First-principles data

At the r2SCAN level, fcc palladium shows a density of states within about 0.2 eV of the Fermi level of 2.082 states/eV per atom and a mean Fermi velocity of 2.855 10⁵ m/s. At the r2SCAN level, rock salt germanium selenide shows a volume of 22 Å³ per atom. Experimentally, GeSe (Pnma) has a volume of 22.91 Å³/atom (diffraction). According to PBEsol, Ge2Au2Te5 (space group P-3m1) (P-3m1 order with 0% unlike pairs) has a density of states within about 0.4 eV of the Fermi level of 0.464 states/eV per atom and an energy relative to the P-3m1 order with 29% unlike pairs of 2.774 meV/atom. At the HSE06@PBE level, Mo2Se3Te (space group P3m1) (-1% uniaxial strain along [11-20]) shows a theoretical band gap of 1.0 eV. Experiment gives Mo2Se3Te (alloy, P63/mmc) an optical gap of 1.42 eV (1 layer, photoluminescence peak). According to PBE0, Al4PAs3 (space group Fmm2) has a theoretical band gap of 2.8 eV. According to PBE, a two-dimensional crystal of InTeI (+3% uniaxial strain along a shortest lattice vector, other dimensions held) has an ionization potential of 6.2 eV. At the PBE level, Hf2Zr3NbN6 (hafnium zirconium niobium nitride) (space group P3m1) shows a formation energy of -1.6 eV per atom. According to PW91, HfRuN2 (hafnium ruthenium nitride) (space group P-3m1) has a density of states at the Fermi level of 0.695 states/eV per atom and a mean Fermi velocity of 2.043 10⁵ m/s. According to PBE, beta-cobalt has a net magnetic moment of 1.7 μB per atom. In experiments on Co (Fm-3m), the saturation moment per atom is 1.7 μB (fcc, bulk phase value). According to PBEsol, MoFeNi2 (space group Pmmm) (+1% biaxial strain in the (001) plane) has a lattice constant a of 2.568 Å, a lattice constant b of 3.709 Å, a lattice constant c of 4.981 Å, a density of 9.422 g/cm³, a mean distance to the nearest neighbour of 2.454 Å and a shortest distance from Fe to its first shell of neighbours of 2.490 Å. According to PBE, Ga2AlNP2 (space group Imm2) has a formation energy of -0.4 eV per atom. According to PET-OMAD-S (machine-learned potential), RuCu2Al6 intermetallic (space group I4/mmm) (+1.5% biaxial strain in the (001) plane) has an energy relative to the unstrained cell of 3.313 meV/atom and a mean in-plane stress, positive in tension of 2.194 GPa. According to SevenNet-0 (machine-learned potential), HgZnSe2 (space group P3m1) (+0.8% biaxial strain in the (0001) plane) has a volume of 27 Å³ per atom. According to PET-OMAD-S (machine-learned potential), Ga5AlN6 (gallium aluminum nitride) (space group Cm) has a lowest optical phonon at the zone centre (negative if imaginary) of 135.0 cm⁻¹. At the PBE level, GeSiO4 (space group P-6m2) (on the lattice of HfSiO4) shows a mean electron effective mass of 0.37 electron masses. At the r2SCAN level, ilmenite-type manganese metastannate (remark: not the ground state) shows a largest spin moment on one atom of 4.529 μB. At the LAK level, Li2MgMn3O8 (lithium magnesium manganese oxide) (space group R-3m) (-2.4% biaxial strain in the (0001) plane) shows a theoretical band gap of 2.1 eV. At the LDA level, Ru2PS2Br (space group P21) (+2.25% biaxial strain in the (001) plane, other dimensions held) shows a mean in-plane stress, positive in tension of 8.515 GPa. According to r2SCAN, Be3CoO4 (space group I-42m) has a theoretical band gap of 1.7 eV. At the MACE-MPA-0 (machine-learned potential) level, MnOTe (space group Imm2) (-1% biaxial strain in the (001) plane) shows a volume of 24 Å³ per atom. At the r2SCAN level, Sr2SnNbO6 (strontium tin niobium oxide) (space group P4/mmm) (at 9 GPa) shows a volume of 13 Å³ per atom. According to PBE, Ge2ZrTiO6 (space group Amm2) has a mean electron effective mass of 0.41 electron masses. At the PBEsol level, WMoIrO9 (tungsten molybdenum iridium oxide) (space group P4mm) (at 3 GPa) shows a volume of 13 Å³ per atom. At the PET-OMat-S (machine-learned potential) level, RhMoAl2 intermetallic (space group P4/mmm) shows a formation energy of -0.5 eV per atom.